Simulation summary

With HSE06, we obtain for ZnCuIrLa (R3m) a ΔEf of -0.45 eV/atom.
With r2SCAN-L, we obtain for LiH₃S₂ (C2/m) a me* of 0.54 m0.
Calculations on TaS2 (R-3m) (-0.8% uniaxial strain along [1-100]) with HSE06+D3(BJ) yield a density of electronic states g(E) within roughly 0.2 eV on either side of the Fermi level of 0.377 states/eV per atom, a Fermi-surface average of vF of 6.832 10⁵ m/s, a strain-induced change in total energy of 0.751 meV/atom and a σ (uniaxial, tension positive) of -1.622 GPa.
Calculations on Ca₄Sr₂TeSe₅ (C2) with HSE06 yield a theoretical energy band gap of 2.82 eV.
With B1WC, we obtain for Al3P2As (Imm2) (+1% biaxial strain in the (100) plane) a theoretical energy band gap of 2.12 eV.
Calculations on CsClF₆ (R3̄m) (+1% [112̄0] uniaxial strain) with PBEsol yield a frequency of the lowest Γ-point optical mode (negative values denote imaginary frequencies) of 32.80 cm-1, a direction-averaged optical dielectric constant of 2.322 and a long-wavelength index of refraction (isotropic average) of 1.524.
Experiment gives W (Im-3m) a product of resistivity and mean free path of 10.1 10⁻¹⁶ Ω m² (film, by Fuchs' model, Fuchs-Sondheimer fit of resistivity against thickness). Experiment gives unstrained W (Im-3m) a plasma energy of 6.41 eV (Drude fit by eye to infrared optical constants). Calculations on bcc wolfram (+2.25% [110] uniaxial strain) with WC yield a density of electronic states g(E) within roughly 0.2 eV on either side of the Fermi level of 0.475 states/eV per atom, a Fermi-surface average of vF of 8.089 10⁵ m/s, a directionally averaged bare plasma frequency of 7.680 eV, a ρ0λ averaged over transport directions of 8.037 10⁻¹⁶ Ω m² and a σ (uniaxial, tension positive) of 8.112 GPa.
Calculations on Al₃Ir₂Mn (P4/mmm) with r²SCAN (remark: doubtful) yield an isotropic shear modulus μ (Hill approximation) of 108.5 GPa, a Young's modulus (Voigt–Reuss–Hill average) of 267.6 GPa, a C11 of 352.4 GPa, a C12 of 81.93 GPa, a C13 of 122.0 GPa and a C33 of 191.6 GPa.
Calculations on PdV₅ (Cmmm) with SevenNet-l3i5 (machine-learned potential) yield an atomic volume of 13.8 Å3/atom.
Calculations on Zn2ZrO4 (Pbam) with HSE06 yield a theoretical Eg (direct) of 4.487 eV.
Calculations on SiTe₂ (silicon ditelluride) (Ibam) ((001) biaxial strain, ε = +1.5%) with LDA yield a frequency of the lowest Γ-point optical mode (negative values denote imaginary frequencies) of 42.65 cm-1.
Calculations on LaNiRuGe2 (I-4m2) with HSE06 yield an atomic volume of 17.9 Å3/atom.